Calculated properties

We ran WC on LaB6 (Pm-3m) and found that its near-Fermi-level density of states (DOS, window half-width ≈ 0.2 eV) is 0.131 states/eV per atom.
We ran PET-OMAD-S+D3(BJ) (machine-learned potential) on AlBNAs (R3m) and found that its formation energy per atom is -0.64 eV atom⁻¹.
When zirconium silicon telluride (P4/nmm) is calculated with DFT (PBEsol) (remark: without LO-TO splitting), the maximum zone-center phonon frequency (no LO-TO splitting) is 330 cm^-1.
Measurements on Y (P63/mmc) find a bulk modulus of 41 GPa (293 K, adiabatic). When hcp Y (P63/mmc) is calculated with PET-MAD-S 1.6 (machine-learned potential), the bulk elastic modulus is 38 GPa.
We ran DFT-LDA on MgBeSe₂ (P3m1) and found that its formation energy per atom is -0.93 eV atom⁻¹.
When NbMo (Pm-3m) is calculated with DFT (PBE), the cell volume per atom is 16.8 A^3/atom.
In the lab, unstrained LiZnP (F-43m) shows a volume of 16.08 Å³/atom (diffraction). We ran r²SCAN+rVV10 on Nowotny–Juza lithium zinc phosphide (-2.25% uniaxial strain along [111]) and found that its cell volume per atom is 15.1 A^3/atom.
When Ti2WAl5 (P4/mmm) is calculated with DFT (PBE), the computed energy band gap is 0.00 eV.
We ran PET-OMAD-S (machine-learned potential) on CuAu-ordered Ga₂AsSb and found that its bulk elastic modulus is 54 GPa.
When Al2AsSb (P-4m2) (-2% biaxial strain in the (001) plane) is calculated with PBEsol+SOC (remark: without LO-TO splitting), the maximum zone-center phonon frequency (no LO-TO splitting) is 367 cm^-1.
In experiments on YSF (P63/mmc), the volume is 19.75 Å³/atom (diffraction). We ran DFT (PBEsol) on yttrium fluorosulfide (R3̄m) and found that its cell volume per atom is 18.9 A^3/atom.
In the lab, AlN (wurtzite, P63mc) at ambient pressure shows a band gap of 6.23 eV. We ran GW (G0W0@PBE) on wurtzite aluminum nitride (P6₃mc) (at 4.5 GPa) and found that its computed minimum direct band gap is 5.860 eV.
In the lab, LaCu2 (P6/mmm) at ambient pressure shows a volume of 20.81 Å³/atom (diffraction). When LaCu₂ (P6/mmm) (at 2.5 GPa) is calculated with optB88-vdW, the cell volume per atom is 20.1 A^3/atom.
When CsCl-type RhMg (Pm3̄m) is calculated with r2SCAN meta-GGA, the formation energy per atom is -0.47 eV atom⁻¹.
In the lab, unstrained Au2S (Pn-3m) shows a volume of 21.09 Å³/atom (diffraction). We ran PW91 on gold(I) sulfide (Pn3̄m) (+2% biaxial strain in the (001) plane) and found that its cell volume per atom is 25.7 A^3/atom.
When Li₃Ag (Pm3̄m) is calculated with r²SCAN+D4, the near-Fermi-level density of states (DOS, window half-width ≈ 0.4 eV) is 0.365 states/eV per atom.
When AlB2-type tantalum diboride (P6/mmm) is calculated with DFT-LDA, the near-Fermi-level density of states (DOS, window half-width ≈ 0.4 eV) is 0.318 states/eV per atom.
When NbC (Fm-3m) is measured, the shear modulus is 167 GPa (average shear modulus), the Young's modulus is 580 GPa, the C11 is 620 GPa (rock salt, single crystal) and the C12 is 200 GPa (rock salt, single crystal). When rocksalt niobium carbide (Fm3̄m) is calculated with DFT (PBE), the near-Fermi-level density of states (DOS, window half-width ≈ 0.2 eV) is 0.372 states/eV per atom, the Fermi velocity averaged over the Fermi surface is 8.022 10⁵ m/s, the shear modulus (VRH average) is 203.8 GPa, the Young's modulus (Voigt–Reuss–Hill average) is 499.0 GPa, the C11 is 663.4 GPa and the C12 is 121.2 GPa.
When GaAlPSb (P3m1) is calculated with DFT (PBEsol), the ΘD (elastic) is 335.6 K.
Experimentally, NbB2 (P6/mmm) has a density of 7 g/cm³ (ε, hexagonal, theoretical density from lattice) and a = 3.112, c = 3.255 Å (polycrystal, X-ray diffraction). We ran DFT (PBEsol) on AlB2-type niobium diboride (P6/mmm) and found that its calculated density is 6.972 g cm⁻³, its ⟨dNN⟩ is 2.001 Å, its cell length a is 3.097 Å, its cell length c is 3.285 Å and its average distance from the Nb site to its 12 nearest neighbors is 2.428 Å.
Measurements on BP (F-43m) find a volume of 11.68 Å³/atom (diffraction). We ran PET-OMat-S (machine-learned potential) on zincblende boron phosphide and found that its cell volume per atom is 11.7 A^3/atom.
When In₂SbP (P4̄m2) is calculated with DFT (PBE), the energy relative to the composition-weighted average of InP and InSb in their F4̄3m forms is 51.71 meV per atom.
We ran DFT (PBEsol) on Be₄TeSe₃ (P4̄3m) and found that its average lattice thermal conductivity at room temperature is 52.48 W/(m·K) and its orientation-averaged phonon thermal conductivity at room temperature for isotopically pure material is 83.69 W/(m·K).
We ran r2SCAN meta-GGA on γ-titanium aluminide (P4/mmm) and found that its cell volume per atom is 16.1 A^3/atom.